formula & symmetry & case & functional & remark & result & measured \\
\hline
ordered Mg$_{0.5}$Zn$_{0.5}$Se$_{0.5}$S$_{0.5}$ & R3m & - & HSE & - & calculated smallest direct band-gap energy E$_g$,dir 3.04 eV & - \\
As$_4$Se$_4$ & P2$_1$/c & - & HSE & - & calculated smallest direct band-gap energy E$_g$,dir 2.40 eV & - \\
Y3GaO6 & Cmc21 & - & HSE & - & calculated smallest direct band-gap energy E$_g$,dir 5.57 eV & band gap = 5.49 eV (powder, UV-visible absorption) \\
Ba$_2$Sr(BO$_3$)$_2$ & C2/m & - & HSE & - & calculated smallest direct band-gap energy E$_g$,dir 5.33 eV & - \\
ordered Bi$_2$Te$_{2.5}$Se$_{0.5}$ & C2/m & - & HSE & - & calculated smallest direct band-gap energy E$_g$,dir 0.38 eV & - \\
Cu3NbTe2Se2 & Cmm2 & - & HSE06+D3 & - & calculated smallest direct band-gap energy E$_g$,dir 2.09 eV; calculated E$_g$ (with SOC) 1.48 eV; calculated density 6.29 g cm⁻³; energy relative to competing phases 44 meV atom⁻¹ & - \\
Sr$_4$HfO$_6$ & R$\bar{3}$c & - & HSE & - & calculated smallest direct band-gap energy E$_g$,dir 5.37 eV; calculated E$_g$ (with SOC) 5.31 eV & - \\
Li$_2$Mn$_3$I$_8$ & R$\bar{3}$m & - & HSE & - & calculated smallest direct band-gap energy E$_g$,dir 3.60 eV & - \\
wurtzite CdTe & - & - & HSE06+D3 & - & calculated smallest direct band-gap energy E$_g$,dir 1.72 eV; calculated E$_g$ (with SOC) 1.42 eV; calculated density 5.95 g cm⁻³; energy relative to competing phases 5 meV atom⁻¹ & density = 5.9 g/cm³ (wurtzite, 300 K); CdTe (P63mc): band gap = 1.47 eV (film, UV-Vis absorption); CdTe (wurtzite, P63mc): band gap = 1.53 eV (nanostructure, micro-photoluminescence) \\
ordered AgIn$_{0.5}$Al$_{0.5}$TeSe & C2 & - & HSE & - & calculated smallest direct band-gap energy E$_g$,dir 1.50 eV; calculated E$_g$ (with SOC) 1.33 eV & - \\
BeP$_2$ & C2/c & - & HSE & - & calculated smallest direct band-gap energy E$_g$,dir 1.64 eV & - \\
CaTiTeO6 & P312 & - & HSE & - & calculated smallest direct band-gap energy E$_g$,dir 4.71 eV; calculated E$_g$ (with SOC) 4.40 eV; calculated density 4.48 g cm⁻³; energy relative to competing phases -26 meV atom⁻¹ & - \\
La2ZnTiO6 & P21/c & - & HSE & - & calculated smallest direct band-gap energy E$_g$,dir 4.75 eV; calculated density 6.56 g cm⁻³; energy relative to competing phases 25 meV atom⁻¹ & band gap = 3.9 eV (powder, diffuse reflectance) \\
Al5C3N & P63mc & - & HSE & - & calculated smallest direct band-gap energy E$_g$,dir 2.44 eV & - \\
Cd2Ti3O8 & C2/m & - & HSE & - & calculated smallest direct band-gap energy E$_g$,dir 4.24 eV; calculated E$_g$ (with SOC) 4.12 eV & - \\
MgPdF6 & R-3 & - & HSE & - & calculated smallest direct band-gap energy E$_g$,dir 4.27 eV & - \\
strontium vanadate fluorapatite (Sr$_5$V$_3$O$_{12}$F) & - & - & HSE & - & calculated smallest direct band-gap energy E$_g$,dir 5.70 eV & - \\
Zr$_3$N$_4$ & Cmcm & - & HSE & - & calculated smallest direct band-gap energy E$_g$,dir 0.94 eV; calculated E$_g$ (with SOC) 0.70 eV & Zr3N4 (cubic Th3P4 type, I-43d): band gap = 1.6 eV (direct; spectroscopy combined with theory, soft X-ray spectroscopy); Zr3N4 (phase not stated): band gap = 2.2 eV (approximate value) \\
Ag2SiS3 & P21/c & - & HSE & - & calculated smallest direct band-gap energy E$_g$,dir 2.72 eV; calculated E$_g$ (with SOC) 2.51 eV & - \\
Pb3(BO3)2 & R-3 & - & HSE & - & calculated smallest direct band-gap energy E$_g$,dir 3.66 eV & - \\
KSmF$_4$ & Pnma & - & HSE & 4f levels left out & calculated smallest direct band-gap energy E$_g$,dir 9.61 eV & - \\
antifluorite Li$_2$Te & - & without spin polarization & r2SCAN+rVV10 & - & calculated smallest direct band-gap energy E$_g$,dir 3.82 eV & - \\
Er$_2$CuGe$_4$O$_{12}$ & P$\bar{1}$ & - & HSE & 4f levels left out & calculated smallest direct band-gap energy E$_g$,dir 4.60 eV; calculated E$_g$ (with SOC) 4.29 eV & - \\
LaAsO$_3$ & P2$_1$/m & - & HSE & - & calculated smallest direct band-gap energy E$_g$,dir 3.98 eV & - \\
ordered Hg$_{0.5}$Zn$_{0.5}$S & R3m & - & HSE06+D3 & - & calculated smallest direct band-gap energy E$_g$,dir 1.49 eV; calculated density 6.25 g cm⁻³; energy relative to competing phases 36 meV atom⁻¹ & - \\
Bi2TiO5 & Cmc21 & - & HSE & - & calculated smallest direct band-gap energy E$_g$,dir 3.90 eV; calculated E$_g$ (with SOC) 3.60 eV; calculated density 7.07 g cm⁻³; energy relative to competing phases -8 meV atom⁻¹ & - \\
Y$_2$CrSbO$_7$ & Imma & - & HSE & - & calculated smallest direct band-gap energy E$_g$,dir 3.97 eV & - \\
CsCuZrSe3 & Cmcm & - & HSE & - & calculated smallest direct band-gap energy E$_g$,dir 1.02 eV; calculated E$_g$ (with SOC) 0.96 eV & - \\
ordered In$_{0.25}$Ga$_{0.75}$N & P$\bar{4}$3m & - & HSE & - & calculated smallest direct band-gap energy E$_g$,dir 2.16 eV; calculated E$_g$ (with SOC) 2.15 eV; calculated density 6.40 g cm⁻³; energy relative to competing phases 74 meV atom⁻¹ & In0.25Ga0.75N (alloy, wurtzite, P63mc): band gap = 2.71 eV (film, spectroscopic ellipsometry); In0.25Ga0.75N (alloy, P63mc): band gap = 2.55 eV (film, 105 nm, 295 K, optical transmission) \\
Y$_4$ScN$_5$ & I4/m & - & r²SCAN & - & calculated smallest direct band-gap energy E$_g$,dir 0.98 eV & - \\
Na2Ca3Cl8 & R-3m & - & HSE & - & calculated smallest direct band-gap energy E$_g$,dir 6.82 eV & - \\
Mg2SnSiAs4 & I-4 & - & HSE & - & calculated smallest direct band-gap energy E$_g$,dir 1.90 eV; calculated E$_g$ (with SOC) 1.82 eV & - \\